K₄In₄Ge₁₉ (P4̄3n) by HSE06 => calculated minimum direct band gap 0.61 eV
PON (P41) by HSE06 => calculated minimum direct band gap 7.25 eV
ordered In₀.₂Ga₀.₈N (Cmc2₁) by HSE06 => calculated minimum direct band gap 2.55 eV, ρ 6.37 g/cm³, formation energy ΔEcp relative to the most competing phases 33 meV per atom [measured: In0.2Ga0.8N (alloy, P63mc): band gap 2.58 eV (film, 51 nm, band-edge photoluminescence peak)]
SrAl2GeO6 (P21/c) by HSE06 => calculated minimum direct band gap 5.60 eV
ordered SiTe₀.₅Se₁.₅ (C2) by HSE06 => calculated minimum direct band gap 2.74 eV, calculated energy gap including spin-orbit interaction 2.49 eV
ordered AlTiTa₀.₅Nb₀.₅O₆ (Cm) by r²SCAN => calculated minimum direct band gap 2.59 eV
ScTi₂O₄N (Cmcm) by r²SCAN => calculated minimum direct band gap 2.73 eV
ordered Ga₀.₅Al₁.₅O₃ (R3) by HSE06 => calculated minimum direct band gap 6.96 eV, calculated energy gap including spin-orbit interaction 6.88 eV, ρ 4.68 g/cm³, formation energy ΔEcp relative to the most competing phases 13 meV per atom [measured: Ga0.5Al1.5O3 (alloy, R-3c): band gap 7.88 eV (film, XPS energy-loss onset)]
AgMg2AlTe4 (Pmn21) by HSE06+D3 => calculated minimum direct band gap 2.88 eV, ρ 4.70 g/cm³, formation energy ΔEcp relative to the most competing phases 42 meV per atom
LaAsS₃ (P2₁/m) by r2SCANh => calculated minimum direct band gap 2.07 eV, calculated energy gap including spin-orbit interaction 2.05 eV, ρ 4.38 g/cm³, formation energy ΔEcp relative to the most competing phases 38 meV per atom
BeGa₂O₄ (I4̄2d) by r2SCANh => calculated minimum direct band gap 4.57 eV, ρ 5.05 g/cm³, formation energy ΔEcp relative to the most competing phases 44 meV per atom
Cs₅GeSbAs₂ (Pnma) by HSE06 => calculated minimum direct band gap 1.11 eV, ρ 4.24 g/cm³
Ga₃B₁₇N₁₈ (Amm2) by HSE06 => calculated minimum direct band gap 3.42 eV, calculated energy gap including spin-orbit interaction 3.36 eV, ρ 1.59 g/cm³, formation energy ΔEcp relative to the most competing phases 154 meV per atom
Po₃Se₄ (P3₁21) by r2SCAN+rVV10 => calculated minimum direct band gap 0.47 eV
Sn2SbS2I3 (Cmc21) by HSE06+D3 => calculated minimum direct band gap 1.26 eV, ρ 5.59 g/cm³, formation energy ΔEcp relative to the most competing phases 56 meV per atom [measured: Sn2SbS2I3 (orthorhombic, Cmcm): band gap 1.77 eV, density 5.44 g/cm³ (calculated from X-ray cell)]
BeZn2SiAsPSe2 (Pmm2) by HSE06 => calculated minimum direct band gap 1.40 eV